First-principles data

Compound; Symmetry; Functional; Compression modulus [GPa]; observed
tetragonal NiBa₂O₄; #139; r²SCAN+U; 94; -
tetragonal Zn₃Cu₁₂Ge; #123; DFT-r2SCAN; 148; -
trigonal Mo₂SeS₃; #156; r²SCAN+rVV10; 56; -
tetragonal NiVTi₂; #123; DFT-r2SCAN; 141; -
cubic ZnAuSb; #216; DFT-r2SCAN; 88; -
tetragonal ZnPt₂Mo; #123; DFT-r2SCAN; 229; -
cubic N₂H₈NaInF₆; #225; DFT-r2SCAN; 51; -
cubic AuAgHfMg; #216; DFT-r2SCAN; 121; -
triclinic MnCs₄As₂S₈; #2; r²SCAN+rVV10; 18; -
monoclinic K₂H₆TeO₁₀Se; #15; DFT-r2SCAN; 26; -
Heusler AlTiCo₂; -; DFT-r2SCAN; 173; -
hexagonal CoZr₆Se₂; #189; DFT-r2SCAN; 128; -
tetragonal GaZn₄Mg₅; #123; DFT-r2SCAN; 56; -
monoclinic InZnTlCl₄; #11; r²SCAN+rVV10; 18; -
monoclinic C₂H₄N₁₂; #14; r²SCAN+rVV10; 15; -
Cr3Si-type HgTi₃; -; DFT-r2SCAN; 122; -
rhombohedral Zn₃Mg₂Si; #166; DFT-r2SCAN; 73; -
trigonal Ca₂BaAs₂; #164; r²SCAN+rVV10; 40; -
rhombohedral GaRuSr₂; #160; r²SCAN+rVV10; 30; -
cubic AlMn₄W; #216; DFT-r2SCAN; 162; -
Hf6CoBi2; P-62m; DFT-r2SCAN; 122; -
tetragonal MnNi₂Ge; #123; DFT-r2SCAN; 163; -
CuAl5Te8; P-42m; r²SCAN+rVV10; 39; -
LaCu3Fe4O12; Im-3; r²SCAN+U; 206; bulk modulus = 133 GPa (volume against hydrostatic pressure)
La3RuIn; P63/mmc; DFT-r2SCAN; 43; -
tetragonal NiLaAs; #109; DFT-r2SCAN; 103; -
L11 CuNi; -; DFT-r2SCAN; 194; -
tetragonal CuLa₃N₃; #123; DFT-r2SCAN; 122; -
SrLaMg2Co; P4/mmm; DFT-r2SCAN; 34; -
Y4ScZn5; P4/mmm; DFT-r2SCAN; 68; -
monoclinic Cu₂Pd₂Ba₃; #12; DFT-r2SCAN; 34; -
orthorhombic PbIn₄Sr₃; #63; DFT-r2SCAN; 37; -